r²SCAN run on ordered Hf0.25Ti0.75O2 (P2, No. 3) finished: V/N = 10.7 Å³/atom
LDA run on CrHfF6 (I4/mmm) finished: V/N = 16.3 Å³/atom
GFN1-xTB (tight binding) run on InB3NP3 (Pm, No. 6) finished: V/N = 13.5 Å³/atom
HSE06 run on NaAu3HfTe4 (P-43m), +1.2% biaxial strain in the (001) plane finished: V/N = 31.6 Å³/atom
PET-OMat-S (machine-learned potential) run on Ru-Ir-Cu-Al compound RuIrCu2Al2 (Fmm2, No. 42) finished: V/N = 13.9 Å³/atom
r²SCAN run on Na6ZnSn2 (C2/m) finished: V/N = 27.8 Å³/atom [experiment: volume = 28.26 Å³/atom (293 K, diffraction)]
PET-OMAD-S (machine-learned potential) run on ordered Sn0.875Si0.125 (Cm, No. 8) finished: V/N = 32.6 Å³/atom
LAK run on Al3PAs2 (P-3m1, No. 164) finished: V/N = 17.6 Å³/atom
LDA run on NaBrF2 (R-3m, No. 166), at 15 GPa finished: V/N = 13.3 Å³/atom
PBEsol run on yttrium bismuth oxide (Y2BiO2) (I4/mmm, No. 139), at 2.5 GPa finished: V/N = 19.0 Å³/atom
BEEF-vdW run on copper gallium aluminum oxide (CuGa2AlO5) (P3m1, No. 156) (remark: doubtful: it relaxed to a cell whose proportions differ from the given one's by over 8%) finished: V/N = 11.7 Å³/atom
r²SCAN run on Pb4Hg3S6Se (R3m, No. 160) finished: V/N = 31.5 Å³/atom
PBE+U run on Ca2MnGe2O7 (P-421m, No. 113) finished: V/N = 14.7 Å³/atom
r²SCAN run on CuPb5 (P4/mmm) finished: V/N = 27.8 Å³/atom
r2SCAN+D3(BJ) run on C10H6O6 (C2/c, No. 15), at 1.5 GPa finished: V/N = 9.0 Å³/atom [experiment: C10H6O6 (C2/c) at ambient pressure: volume = 10.47 Å³/atom (296 K, diffraction)]
PET-MAD-S 1.6 (machine-learned potential) run on Sr2CuO2I (R-3m, No. 166) finished: V/N = 23.9 Å³/atom